First-principles data

Q: What does HSE give for Cl2HgS2Sb2 (C2/m, #12)?
A: The calculated band gap is 1.49 eV.

Task: estimate the DD-r²SCANH result for Ba3Bi2Se6 (R-3m, #166) (in the unit cell of Sr3Bi2Se6).
Answer: calculated band gap 1.21 eV

Task: estimate the B3LYP result for Ge3SeTe2 (C2/c, #15).
Answer: calculated band gap 0.89 eV

Task: estimate the HSE result for HfSiTi (P4/nmm, #129) (+2.4% axial strain along [110] at fixed cross-section).
Answer: calculated band gap 0.00 eV

Task: estimate the LAK result for RuV3 (Pm-3n, #223) (in the unit cell of V3Co).
Answer: calculated band gap 0.00 eV

Task: estimate the r²SCAN result for Cd4ZnS4Se (R3m).
Answer: calculated band gap 1.55 eV

Q: What does QSGW give for zinc-blende beryllium monosulfide (-1.5% (111) biaxial strain)?
A: The calculated band gap is 4.86 eV.
Experimentally, unstrained BeS (F-43m) has a band gap of 5.5 eV.

Task: estimate the HSE12s result for 1T-nickel ditelluride.
Answer: calculated band gap 0.00 eV
Measurements on it find a band gap of 0 eV (a metal, no gap).

Q: What does HLE17 give for HfTiSi2O8 (C222) (-2.25% uniaxial strain along [010], other dimensions held)?
A: The calculated band gap is 2.26 eV.

Q: What does rMS-RPBEl give for As3Be2PSn2 (C2, #5) (under biaxial strain of +3% in the (001) plane, other dimensions fixed)?
A: The calculated band gap is 0.83 eV.

Task: estimate the DD-RSH-CAM result for CsH2I4K (I422, #97) (under an applied pressure of 1.5 GPa).
Answer: calculated band gap 5.78 eV

Task: estimate the HSE result for trisodium arsenide (Pm-3m, #221).
Answer: calculated band gap 0.84 eV